Simulation summary

formula & symmetry & system & functional & remark & ionization energy [eV] & lab value \\
\hline
tetragonal bismuth oxytelluride(1 0 1) slab & I4/mmm & 11.4 Å thick & PBE+D4 & - & 3.89 & - \\
alpha-quartz silicon(IV) oxide(0001) slab & P3$_{2}$21 & 5.5 Å thick & DFT-PBEsol & - & 8.27 & SiO2 (amorphous): ionisation energy = 9.4 eV \\
monoclinic CoLiF$_{4}$(0 1 0) slab & P2$_{1}$/c & 7.2 Å thick & r2SCAN+rVV10 & not the ground state & 8.22 & - \\
monoclinic disilver carbonate(0 0 1) slab & - & 4.9 Å thick & DFT-r2SCAN & - & 5.92 & - \\
indium monoantimonide-I(1 1 0) slab & - & 13.8 Å thick & rev-vdW-DF2 & - & 4.66 & ionisation energy = 4.77 eV (single crystal, (110) face, 300 K, p-type, 5e14 cm-3, photoelectric emission) \\
monoclinic ZrSc$_{2}$CaO$_{6}$(0 1 0) slab & P2$_{1}$/c & 10.3 Å thick & DFT-PBE & - & 6.57 & - \\
ilmenite-type magnesium metastannate(0001) slab & - & 4.6 Å thick & DFT (LDA) & - & 5.86 & - \\
monoclinic InBi$_{2}$SbTe$_{3}$Se$_{3}$ & Cm & two-dimensional structure, 1 ML & r2SCAN+rVV10 & doubtful & 5.59 & - \\
ZnSnO3 & C2/m & (100) surface, 12.6 Å film & DFT-PBE & - & 6.15 & - \\
InGaPAs & P3m1 & (11-20) surface, 4.1 Å film & PBE+D4 & - & 5.50 & - \\
cubic red copper oxide(1 1 1) slab & Pn$\bar{3}$m & 12.1 Å thick & DFT-r2SCAN & - & 4.79 & ionisation energy = 5.62 eV (cuprite, simple cubic, (111) face, 300 K, photoemission with 6 eV laser light) \\
hexagonal MoSSe & P6$_{3}$mc & two-dimensional structure, 1 ML & PBE+D3(BJ) & doubtful & 5.97 & - \\
orthorhombic Sb2Se3 & Pnma & sheet, 2 layers & optB88-vdW & - & 5.24 & Sb2Se3 (orthorhombic, Pbnm setting, Pnma): ionisation energy = 5.13 eV ((100) face, XPS valence band edge and secondary electron cut-off) \\
monoclinic Pt$_{2}$HfSSe$_{5}$ & Cm & two-dimensional structure, 1 ML & DFT (LDA) & doubtful & 5.61 & - \\
gallium monophosphide & - & slab model of the (110) surface, thickness ≈ 10 Å, As substituted for the outermost P & HSE06@PBE & - & 5.40 & - \\
zircon-type BNbO$_{4}$(1 1 0) slab & - & 6.7 Å thick & DFT-PBEsol & - & 7.86 & - \\
monoclinic Sn$_{3}$S$_{2}$Se$_{4}$ & C2/m & two-dimensional structure, 1 ML & DFT-PBE & - & 6.21 & - \\
MnBi2Te4 & R-3m & sheet, 1 layer & revTPSS & - & 4.79 & - \\
Si$_{2}$Ge$_{2}$H & - & two-dimensional structure, F-terminated in place of the outermost H & DFT-PBEsol & - & 6.66 & - \\
orthorhombic CdYRbAs$_{2}$(0 1 0) slab & Cmc2$_{1}$ & 15.0 Å thick & DFT-PBE & - & 3.43 & - \\
trigonal ZnHgCdSe$_{3}$(11$\bar{2}$0) slab & P3m1 & 10.5 Å thick & DFT-HSE06 & - & 6.09 & - \\
double perovskite InAgCs$_{2}$F$_{6}$(1 1 0) slab & Fm$\bar{3}$m & 9.6 Å thick & DFT-PBEsol & - & 6.03 & - \\
hexagonal SrRbCO$_{3}$F(11$\bar{2}$0) slab & P$\bar{6}$m2 & 10.5 Å thick & r2SCAN+D3(BJ) & - & 5.55 & - \\
alpha-tin(II) oxide & - & two-dimensional structure, layer count 2 & DFT (LDA) & - & 4.53 & SnO (P4/nmm): ionisation energy = 4.65 eV (film, p-type, measured in air, photoelectron spectroscopy in air) \\